Computed values

compound; space group; case; method; remark; result; observed
tetragonal TaIrCo2; P4/mmm, No. 123; -; PBEsol+SOC; -; "average DOS within approximately ±0.2 eV of the Fermi level 0.804 states/eV per atom; avg. Fermi velocity v_F 3.055 10⁵ m/s"; -
monoclinic ZnGeO3; C2/m, No. 12; -; HSEsol; -; calculated VBM–CBM gap 2.98 eV; -
perovskite BaSnO3; -; -; PBEsol; doubtful: the gap is so narrow that the bands may be crossed or inverted; calculated lowest direct bandgap 0.542 eV; smallest direct gap = 3.57 eV (cubic perovskite, single crystal, 300 K, STEM-EELS)
AlBNP; P3m1; on the lattice of AlBNAs; r2SCAN; -; bulk modulus 128 GPa; -
V2CSi; R-3m; -; r2SCAN; -; "calculated density 5.159 g/cm³; mean distance to the closest neighbouring atom 2.165 Å; cell parameter a 2.879 Å; cell length c 19.10 Å; ⟨d_NN⟩ (V site, 3-fold coordination) 2.004 Å"; -
HfZr3Cr2N6; P-3m1; -; PBEsol; -; magnetic moment per atom 0.39 μB/atom; -
trigonal AlB2N2P; P3m1, No. 156; -; PBEsol; -; volume 9.4 Å3/atom; -
trigonal MgGeN2; P3m1, No. 156; 4 GPa; PBEsol; -; minimum optical phonon frequency ω_min at the Γ point (imaginary modes negative) 150.8 cm-1; -
In2GaAs3; P3m1; P3m1 order with 17% unlike pairs; PET-OMat-S (machine-learned potential); -; E_rel (reference: P3m1 ordering, 33% unlike pairs) 0.213 meV atom⁻¹; -
rock-salt GeSe; Fm-3m; -; LDA+SOC; doubtful: the gap is so narrow that the bands may be crossed or inverted; calculated lowest direct bandgap 0.067 eV; GeSe (Pnma): smallest direct gap = 1.15 eV (single crystal, room-temperature absorption)
orthorhombic K2S3; Cmc21, No. 36; -; r2SCAN; -; "cell parameter a 7.303 Å; lattice constant b 10.03 Å; cell length c 7.437 Å; calculated density 2.125 g/cm³; mean distance to the closest neighbouring atom 2.514 Å"; a = 7.309, b = 9.914, c = 7.473 Å (diffraction, on the paper's own axes), density = 2.102 g/cm³
orthorhombic ordered Hf0.75Zr0.25O2; Pmm2, No. 25; 2 GPa; PBEsol; -; "cell parameter a 3.562 Å; lattice constant b 7.124 Å; cell length c 5.143 Å; calculated density 9.601 g/cm³; mean distance to the closest neighbouring atom 2.063 Å; smallest first-neighbour distance of hafnium 2.061 Å"; -
MgSn5O6; P4mm; +1.5% biaxial strain in the (001) plane; vdW-DF-cx; -; electron band mass 0.37 m_e; -
trigonal ordered MoSe0.5Te1.5; P3m1, No. 156; under uniaxial strain of +2% in the [0001] direction; rVV10; -; "cell parameter a 3.531 Å; cell length c 14.22 Å; calculated density 7.066 g/cm³; mean distance to the closest neighbouring atom 2.706 Å; smallest first-neighbour distance of selenium 2.602 Å; maximum distance from Se to its first-shell neighbors 2.602 Å"; -
cubic Ba2NiCdC6; Fm-3m, No. 225; -; PBE; -; "average DOS within approximately ±0.2 eV of the Fermi level 1.180 states/eV per atom; largest single-site spin moment (m_max) 0.000 μ_B"; -
tetragonal TiNbAl2; P4/mmm, No. 123; -; r²SCAN+rVV10; -; ΔE_f -0.40 eV per atom; -
orthorhombic HoVC4; Pbam, No. 55; -; PBE; -; "cell parameter a 7.481 Å; lattice constant b 10.05 Å; cell length c 3.007 Å"; -
monoclinic W2As3; C2/m, No. 12; -; PBE; -; average DOS within approximately ±0.2 eV of the Fermi level 0.379 states/eV per atom; -
Al2PAs; R3m; +1% biaxial strain in the (0001) plane; PBEsol; -; "cell parameter a 3.981 Å; cell length c 19.21 Å; calculated density 3.020 g/cm³; mean distance to the closest neighbouring atom 2.401 Å; smallest first-neighbour distance of aluminum 2.372 Å; maximum distance from Al to its first-shell neighbors 2.458 Å"; -
wurtzite GaN; P63mc; -1% uniaxial strain along [0001]; r2SCAN; -; "energy relative to the unstrained structure 1.275 meV atom⁻¹; uniaxial tensile stress (negative in compression) -3.334 GPa"; -
Li4FeF7; F-43m; -; PBE; -; "calculated density 2.430 g/cm³; mean distance to the closest neighbouring atom 1.861 Å; cell parameter a 8.397 Å; ⟨d_NN⟩ (Fe site, 6-fold coordination) 1.983 Å"; -
wurtzite AlAs; P63mc, No. 186; -; r²SCAN+D3(BJ); -; volume 22.6 Å3/atom; AlAs (F-43m): volume = 22.67 Å³/atom (diffraction)
monoclinic LuZrPtAu3; Cm, No. 8; 8 GPa; PBE; -; volume 18.3 Å3/atom; -
rock-salt GeS; -; -; LDA; -; volume 18.5 Å3/atom; GeS (Pnma): volume = 20.54 Å³/atom (diffraction)